* NpCa₂K₃O₆ [C2/m, #12]: r²SCAN+U magnetisation 0.12 T
* CaSr₉Ba₂ [P4/mmm, #123]: r²SCAN magnetisation 0.034 T, spin polarisation at Fermi level -16 %
* BiPdY₄ [P2₁/m, #11]: r²SCAN magnetisation 0.031 T, spin polarisation at Fermi level -1 %
* PuCs₂Se₂Cl₂ [I4/mmm, #139]: r²SCAN+rVV10 magnetisation 0.18 T, spin polarisation at Fermi level 96 %
* VMgEu₂O₆ [C2/m, #12]: r²SCAN magnetisation 1.33 T, spin polarisation at Fermi level 100 %
* Ni₂CuGeO₆ [R3, #146]: r²SCAN+U magnetisation 0.12 T, spin polarisation at Fermi level 100 %
* FeMoF5 [C2/c]: r²SCAN+U magnetisation 0.12 T
* perovskite-type Rh₃GdB: r²SCAN magnetisation 1.00 T, spin polarisation at Fermi level 17 %; vs experimental value: saturation moment per atom 1.374 μB (cubic perovskite, ceramic, 2 K, isothermal magnetisation)